Crystal	Space group	System	Method	Remark	Result	experiment
Nb3TiSi2Sn2	No. 187	-	MACE-MPA-0 (machine-learned potential)	-	volume per atom 19 Å^3/atom	-
Sc5BiSe4	No. 71	+1% biaxial strain in (001), no Poisson relaxation	r²SCAN	-	mean nearest-neighbour (NN) spacing 2.754 Å; shortest Bi–neighbor distance in the first coordination shell 2.828 Å; maximum distance from Bi to its first-shell neighbors 2.953 Å	-
BaPbScNbO6	R3	-	r²SCAN	-	calculated Eg (direct) 3.245 eV	-
RaTiF6	R-3m	-	r²SCAN	-	formation energy per atom -4.0 eV atom⁻¹	-
NbAg3	No. 225	-	SCAN	-	formation energy per atom 0.4 eV atom⁻¹	-
ZrFeNi6	P4/mmm	-	r²SCAN	-	polycrystalline shear wave velocity 3.170 km/s; Debye temperature (elastic) 462.6 K	-
MnFeCoNi	R3m	+4.5% biaxial strain in the (0001) plane, other dimensions held	GGA-PBEsol	-	mean nearest-neighbour (NN) spacing 2.466 Å; shortest Fe–neighbor distance in the first coordination shell 2.519 Å; maximum distance from Fe to its first-shell neighbors 2.547 Å	-
PtAl3	No. 194	-	rSCAN	-	volume per atom 16 Å^3/atom	-
matlockite-type BaFBr	P4/nmm	-	GGA-PBEsol	-	lowest zone-center optical phonon frequency (negative if imaginary) 73.27 cm^-1; mean high-frequency relative permittivity 3.360; static refractive index n(0) averaged over directions 1.833; linear birefringence (e-ray index minus o-ray index) -0.024	refractive index 1.738 (powder, at 589 nm, in the basal plane, grain immersion in white light)
Au5Ag4Sb	No. 156	-	r2SCAN+SOC	doubtful: it includes the strain energy of another functional's geometry	formation energy per atom 0.1 eV atom⁻¹	-
C10H16O5	P1	at 1 GPa	rVV10	without LO-TO splitting	highest-frequency Γ mode without LO–TO splitting 3323 cm^-1	-
SnCd5Se3TeS2	Cm	+1.5% shear strain between [010] and [100]	r²SCAN	-	calculated electronic band gap 0.0 eV	-
Ag2InBi2	No. 11	-	GGA-PBEsol	-	average distance from the Ag site to the atoms in its nearest-neighbour shell 2.977 Å	-
ScHfAu4	No. 12	+4.5% [001]/[010] shear strain	r2SCAN-L	-	DOS within ~0.2 eV of EF 0.229 states/eV per atom	-
Sr2Pt3AuGa4	No. 115	-	GGA-PBEsol	-	volume per atom 20 Å^3/atom	-
In2Ga2AsSb3	R-3m	on the lattice of In2Ga2PSb3	GGA-PBEsol	-	C44 34.81 GPa; νH 0.351; vL (polycrystal) 3.770 km/s; polycrystalline shear wave velocity 1.807 km/s; Debye temperature (elastic) 211.3 K	-
CaPt2Au4	I4/mmm	-1.2% uniaxial strain along [110]	LDA	-	calculated electronic band gap 0.0 eV	-
C10H8BrNO2S	P-1	-	HSE06+D3	-	volume per atom 12 Å^3/atom	-
CFN	No. 44	external pressure of 3 GPa	rSCAN	-	harmonic mean of the directional hole effective masses 2.423 m_e	-
RaSrSTe	R3m	-	HSE	-	calculated Eg (direct) 2.966 eV; harmonic mean of the directional hole effective masses 0.497 m_e; Hill shear modulus 21.42 GPa; aggregate Young's modulus Y (VRH) 53.83 GPa; C11 61.17 GPa; C12 21.94 GPa	-
XeF4	No. 87	-	LDA	-	calculated electronic band gap 3.4 eV	-
Sr2Rh4CuSb3	No. 115	-	GGA-PBEsol	-	DOS within ~0.2 eV of EF 0.643 states/eV per atom	-
SrAgAs	No. 109	-	PET-MAD-S 1.6 (machine-learned potential)	-	bulk elastic modulus 53 GPa	-
Ba2ScBiPb2O9	No. 65	-	r²SCAN	-	volume per atom 15 Å^3/atom	-
PbCdSn2TeSe3	C2	-	GGA-PBEsol	-	energy relative to the Pmmm ordering 1.146 meV per atom	-
PtCu	C2	-	PET-OMat-S (machine-learned potential)	-	volume per atom 14 Å^3/atom	-
YCuC	No. 131	-	r2SCAN+rVV10	-	calculated electronic band gap 0.0 eV	-
YZr4TiGe4	P4/m	-	revTPSS	-	DOS within ~0.2 eV of EF 0.938 states/eV per atom	-
Hf5Al2C3	No. 166	-	GGA-PBEsol	-	volume per atom 15 Å^3/atom	-
CsLiGeF6	No. 149	-	PET-MAD-S 1.6 (machine-learned potential)	-	formation energy per atom -3.0 eV atom⁻¹	-
YCr4Cu3O12	No. 204	-	r²SCAN	doubtful	volume per atom 10 Å^3/atom	-
Sc2AlInS6	No. 8	-	r2SCAN+D3(BJ)	doubtful: it includes the strain energy of another functional's geometry	formation energy per atom -1.6 eV atom⁻¹	-